DFT results

Task: estimate the PBE result for Ca$_{2}$O$_{6}$ScV in I4/m ((001) biaxial strain, ε = +1%).
Answer: volume per atom 11.9 Å³/atom

Task: estimate the PBE result for HgNSbTi in P3m1 (under 4 GPa).
Answer: volumetric strain -9.967 %

Task: estimate the r²SCAN result for C$_{2}$HfSi in P6$_{3}$mc.
Answer: computed bandgap 1.35 eV

Q: What does PBEsol give for C$_{4}$GePb$_{5}$ in R3m (under 1.5 GPa)?
A: The volumetric strain is -1.894 %.

Task: estimate the LDA result for ScInSnSiO7 in P1.
Answer: volume per atom 12.6 Å³/atom

Q: What does optB86b-vdW give for monoclinic aluminum niobate ((100) biaxial strain, ε = +1.5%) (remark: doubtful)?
A: The electron effective mass m* is 1.36 mₑ.

Task: estimate the PBE result for Al$_{2}$CNSc$_{6}$ in Fm$\bar{3}$m (remark: without LO-TO splitting).
Answer: highest phonon wavenumber at q = 0 (without LO–TO splitting) 527 1/cm

Task: estimate the PET-OMat-S (machine-learned potential) result for Li7NbO6 in R3 (-2% biaxial strain in the (0001) plane).
Answer: E(ε) − E(0) 4.314 meV/atom and mean biaxial stress (tension positive) -3.724 GPa

Task: estimate the r²SCAN result for YSc5N6 in Pmmm (-1.6% biaxial strain in the (001) plane).
Answer: volume per atom 11.7 Å³/atom

Task: estimate the revPBE result for Ge$_{5}$Si$_{6}$Sn in P3m1.
Answer: computed lowest direct band-gap energy E$_{dir}$ 0.301 eV

Q: What does PET-OMAD-S (machine-learned potential) give for AsCu$_{4}$P$_{3}$Zn$_{4}$ in P$\bar{4}$3m ((001) biaxial strain, ε = +3%)?
A: The volume per atom is 15.2 Å³/atom.

Q: What does rev-vdW-DF2 give for B$_{3}$Ga$_{2}$N$_{6}$Sb in R3 (under 3 GPa)?
A: The cell length a is 4.947 Å, the lattice constant c is 20.99 Å, the crystal density is 4.230 g/cm3, the average nearest-neighbor distance is 1.579 Å and the mean distance d$_{avg}$ of the 3 nearest atoms from the Sb site is 2.172 Å.

Q: What does PBE give for MoN$_{2}$Ta in P3m1?
A: The N(E) within ~0.2 eV of E$_{F}$ is 0.329 states/eV per atom.

Q: What does LDA give for Ti4Si3Ge in Cmmm (+3.6% shear strain between [010] and [001])?
A: The average nearest-neighbor distance is 2.587 Å, the shortest Si nearest-neighbour distance is 2.563 Å and the distance from Si to its farthest first-shell neighbor is 2.872 Å.

Q: What does PBE give for a 2D sheet of S$_{4}$VW?
A: The E$_{vac}$ − E$_{F}$ is 5.85 eV.

Q: What does PBE give for O$_{6}$Pb$_{2}$SnTi in P4/mmm?
A: The volume per atom is 13.2 Å³/atom.

Q: What does PBE+D3(BJ) give for ZrBr3 in P63/mcm (+1.6% biaxial strain in the (11-20) plane)?
A: The volume per atom is 30.9 Å³/atom.

Task: estimate the PBE result for magnesium oxide (MgO).
Answer: Voigt–Reuss–Hill shear modulus 119.9 GPa, E$_{Hill}$ 285.0 GPa, elastic modulus C$_{11}$ 275.1 GPa, elastic modulus C$_{12}$ 91.10 GPa and elastic modulus C$_{44}$ 143.2 GPa
As measured, it has a shear modulus of 130.8 GPa (periclase, 298 K), a Young's modulus of 320 GPa (cubic), a C11 of 286 GPa (single crystal, 293 K, ultrasonic), a C12 of 95.36 GPa (single crystal, 298 K) and a C44 of 154.6 GPa (rock-salt, single crystal, 293 K).

Task: estimate the PBEsol result for elpasolite Br$_{6}$Cs$_{2}$NaY in Fm$\bar{3}$m.
Answer: volume per atom 35.4 Å³/atom
In experiments on it, the volume is 36.12 Å³/atom (diffraction).

Q: What does PBEsol give for N$_{4}$Nb$_{3}$Ru in P3m1 (+1.5% (0001) biaxial strain, out-of-plane dimension fixed)?
A: The computed bandgap is 0.00 eV.

Task: estimate the PBE+U result for NiO$_{5}$PSr in C2.
Answer: ΔH$_{f}$ -2.40 eV per atom

Task: estimate the SevenNet-l3i5+D3(BJ) (machine-learned potential) result for K2ClBr in R-3m (+3% uniaxial strain along [11-20]).
Answer: E(ε) − E(0) 1.619 meV/atom and uniaxial stress σ (positive in tension) 0.529 GPa

Task: estimate the r²SCAN result for HfZrTi2O8 in Pm (remark: doubtful).
Answer: electron effective mass m* 2.60 mₑ

Q: What does PBE give for CrMoN$_{2}$ in P3m1 (remark: doubtful)?
A: The N(E) within ~0.2 eV of E$_{F}$ is 0.577 states/eV per atom.